Computed values

germanium-III
functional: PBEsol
average volume per atom: 20 Å³/atom
measured: volume = 20.45 Å³/atom (diffraction)

PdAuZrMg in F-43m
functional: r2SCAN
average volume per atom: 18 Å³/atom

6H-SiC in P63mc, +1% biaxial strain in the (11-20) plane
functional: SevenNet-0 (machine-learned potential)
average volume per atom: 11 Å³/atom
measured: unstrained SiC (6-layer polytype, P63mc): volume = 10.36 Å³/atom (diffraction)

TaNbMn2 in P4/mmm
functional: PET-OMat-S (machine-learned potential)
average volume per atom: 14 Å³/atom

Cu2Ru2YC in P4/mmm
functional: SevenNet-0 (machine-learned potential)
average volume per atom: 15 Å³/atom

AlCo7 in Fm-3m
functional: rMS-RPBEl
average volume per atom: 11 Å³/atom

L11 PtCu in R-3m
functional: TM
average volume per atom: 13 Å³/atom

K2MgGeS4 in I-42m
functional: r²SCAN+rVV10
average volume per atom: 23 Å³/atom

BeS in P-3m1
functional: optB86b-vdW
average volume per atom: 16 Å³/atom

CoFBr in P21/m
functional: r²SCAN+rVV10
average volume per atom: 18 Å³/atom

CaMgZn2In in I-4m2
functional: rVV10
average volume per atom: 23 Å³/atom

BiY3Se4F4 in P3m1
functional: rVV10
average volume per atom: 20 Å³/atom

Co3Fe2Ge in P-3m1
functional: PBEsol
average volume per atom: 11 Å³/atom

SnPtLi2 in F-43m
functional: optB88-vdW
average volume per atom: 16 Å³/atom

KO in C2/m
functional: LDA
average volume per atom: 18 Å³/atom
measured: KO (Cmce): volume = 19.10 Å³/atom (diffraction)

Mo5La in P4/mmm
functional: optB88-vdW
average volume per atom: 18 Å³/atom